{"compound": "scheelite-type SrMoO4", "space_group": "I41/a, tetragonal", "method": "r2SCAN+D3", "a-axis length [Å]": 5.390, "unit-cell parameter c [Å]": 11.921, "lab value": "a = 5.36, c = 11.94 Å (scheelite)"}
{"compound": "CsSbSe2", "space_group": "P21/c, monoclinic", "method": "HSE06 hybrid DFT", "theoretical smallest direct band-gap energy Eg,dir [eV]": 2.15}
{"compound": "BaHgSe2", "space_group": "Pmc21, orthorhombic", "method": "HSE06 hybrid DFT", "theoretical band-gap energy [eV]": 1.62, "lab value": "band gap = 1.56 eV (optical diffuse reflectance spectroscopy)"}
{"compound": "perovskite RbMnF3", "method": "GGA-PBEsol", "remark": "of the electrons alone, at long wavelengths", "optical refractive index": 1.67, "birefringence": 0.000, "lab value": "refractive index = 1.483"}
{"compound": "trirutile ZnSb2O6", "method": "r2SCAN meta-GGA", "cohesive energy per atom [eV per atom]": 4.23}
{"compound": "AgCd2GaS4", "space_group": "Pmn21, orthorhombic", "system": "with r2SCAN cell and atomic positions", "method": "LC-ωPBE", "theoretical band-gap energy [eV]": 7.10, "lab value": "band gap = 2.15 eV (300 K)"}
{"compound": "Ag2MoO4", "space_group": "Fd-3m, cubic", "method": "HSE06 hybrid DFT", "mean atomic volume [Å^3/atom]": 14.8, "lab value": "volume = 14.45 Å³/atom (298 K, diffraction)"}
{"compound": "alpha-LiFePO4", "method": "BEEF-vdW", "spin contribution to the Fe magnetic moment [μ_B]": 3.36, "lab value": "ordered moment = 3.8 μB (olivine, for Fe, neutron diffraction)"}
{"compound": "Zr5Ge3", "space_group": "P63/mcm", "method": "SCAN", "net spin moment [μ_B/atom]": 0.00}
{"compound": "calcite-type VBO3", "space_group": "R-3c", "method": "revPBE", "mean atomic volume [Å^3/atom]": 9.3, "lab value": "volume = 8.64 Å³/atom (diffraction)"}
{"compound": "CaTi2O4-type MgCr2O4", "method": "GGA-PBEsol", "aggregate shear modulus [GPa]": 103, "E_iso [GPa]": 263, "aggregate Poisson's ratio": 0.281, "elastic modulus C11 [GPa]": 351, "elastic modulus C12 [GPa]": 125, "elastic modulus C13 [GPa]": 80.0}
{"compound": "Ba2GdInTe5", "space_group": "Cmc21, orthorhombic", "method": "DFT-LDA", "spin contribution to the Gd magnetic moment [μ_B]": 6.88}
{"compound": "Ba3MgSb2O9", "space_group": "P63/mmc", "method": "revPBE+D3", "theoretical smallest direct band-gap energy Eg,dir [eV]": 2.97}
{"compound": "double perovskite Ba2ZnWO6", "system": "with r2SCAN cell and atomic positions", "method": "QSGW with the vertex", "theoretical band-gap energy [eV]": 5.46}
{"compound": "Hf5Sn3", "space_group": "P63/mcm, hexagonal", "method": "B3LYP", "formation energy [eV per atom]": -0.28}
{"compound": "K3Mo10O30", "space_group": "C2/m", "method": "optB88-vdW", "net spin moment [μ_B/atom]": 0.00}
{"compound": "body-centered orthorhombic BeH2", "method": "revPBE", "theoretical smallest direct band-gap energy Eg,dir [eV]": 5.75}
{"compound": "orthorhombic MoO3", "method": "HSE06 hybrid DFT", "remark": "it relaxed far from the starting structure", "highest Γ-point phonon frequency including LO-TO splitting [cm^-1]": 1103}
{"compound": "FeAl", "space_group": "Pm-3m, cubic", "method": "vdW-DF3-opt2", "net spin moment [μ_B/atom]": 0.34}
{"compound": "Zn3In2S6", "space_group": "P3m1, trigonal", "system": "at the r2SCAN+rVV10 geometry", "method": "r2SCAN+rVV10 with independent particles and HSE06's gap, where absorption reaches 1 per μm", "theoretical opt. band gap [eV]": 0.83, "lab value": "band gap = 2.8 eV (optical absorption)"}
{"compound": "Pd2MnSn", "space_group": "Fm-3m, cubic", "method": "B3LYP", "formation energy [eV per atom]": -0.58}
{"compound": "Rb2Cu2TiS4", "space_group": "P42/mcm, tetragonal", "method": "GGA-PBEsol", "mean atomic volume [Å^3/atom]": 22.2, "lab value": "volume = 22.95 Å³/atom (153 K, diffraction)"}
{"compound": "PtSe2", "space_group": "P-3m1, trigonal", "method": "r2SCAN-L", "a-axis length [Å]": 3.737, "unit-cell parameter c [Å]": 5.771, "lab value": "a = 3.728, c = 5.081 Å (1T)"}
{"compound": "Ba2BiInS5", "space_group": "Cmc21, orthorhombic", "method": "r2SCANh", "theoretical band-gap energy [eV]": 2.39, "lab value": "band gap = 1.55 eV (UV-vis-NIR optical absorption)"}
{"compound": "EuOs4Sb12", "space_group": "Im-3, cubic", "method": "r2SCAN+rVV10", "net spin moment [μ_B/atom]": 0.34, "lab value": "saturation moment per atom = 0.3529 μB (1.8 K, magnetisation)"}
{"compound": "CrSb2", "space_group": "Pnnm", "method": "HSEsol", "formation energy [eV per atom]": -0.13}
{"compound": "chalcopyrite CuAlSe2", "space_group": "I-42d, tetragonal", "method": "revPBE+D3", "mean atomic volume [Å^3/atom]": 21.0, "lab value": "volume = 21.54 Å³/atom (diffraction)"}
{"compound": "Ti2AlN", "space_group": "P63/mmc, hexagonal", "method": "optB88-vdW", "bulk modulus B0 [GPa]": 156, "lab value": "bulk modulus = 169 GPa (MAX phase)"}
{"compound": "hcp Gd", "space_group": "P63/mmc", "method": "r2SCAN0", "spin contribution to the Gd magnetic moment [μ_B]": 7.68, "lab value": "ordered moment = 6.44 μB (single crystal, for Gd, local 4f moment by spin density integration, below saturation at unstated measurement temperature, excludes conduction electron polarization, polarized neutron diffraction)"}
{"compound": "α-ThC2", "space_group": "C2/c, monoclinic", "method": "revPBE", "mean atomic volume [Å^3/atom]": 15.8, "lab value": "volume = 14.69 Å³/atom (diffraction)"}
{"compound": "Na3Sn2ClF6", "space_group": "R-3c, rhombohedral", "method": "revPBE+D3", "formation energy [eV per atom]": -2.38}
{"compound": "1T-NiTe2", "space_group": "P-3m1", "method": "LAK", "a-axis length [Å]": 3.912, "unit-cell parameter c [Å]": 5.939, "lab value": "a = 3.869, c = 5.308 Å (melonite, cadmium iodide type)"}